Simulation summary

Cs2TlAlCl6 (No. 225), -0.75% equibiaxial strain in (111) / DFT-PBEsol / cell volume per atom 30 Å^3/atom
CaTi2O4 (No. 63), -0.5% equibiaxial strain in (001) / DFT-PBEsol / cell volume per atom 10 Å^3/atom [observed: unstrained CaTi2O4 (Cmcm): volume 10.87 Å³/atom (diffraction)]
Cu3Pb (No. 139) / DFT-PBEsol / cell volume per atom 15 Å^3/atom
Zn3GeS2Se2 (No. 65) / DFT-r2SCAN / cell volume per atom 18 Å^3/atom
PdCu5P (No. 123) / revTPSS / cell volume per atom 13 Å^3/atom
CsCu2P (No. 141) / DFT-PBEsol / cell volume per atom 29 Å^3/atom
UPt2 (Cmcm) / SevenNet-0 (machine-learned potential) / cell volume per atom 19 Å^3/atom [observed: volume 18.61 Å³/atom (diffraction)]
ZnCu2In2S5 (No. 1) / DFT-r2SCAN / cell volume per atom 21 Å^3/atom
3R-NbS2 (R3m), +3% uniaxial strain along [11-20] / r2SCAN+D3(BJ) / cell volume per atom 20 Å^3/atom
Ti5BSn3 (No. 193) / DFT-PBEsol / cell volume per atom 17 Å^3/atom
TaMoN2 (No. 25), Pmm2 configuration, 50% heteroatomic pairs / DFT-r2SCAN / cell volume per atom 10 Å^3/atom
InAl3P3N (Pmm2) / DFT-PBEsol / cell volume per atom 18 Å^3/atom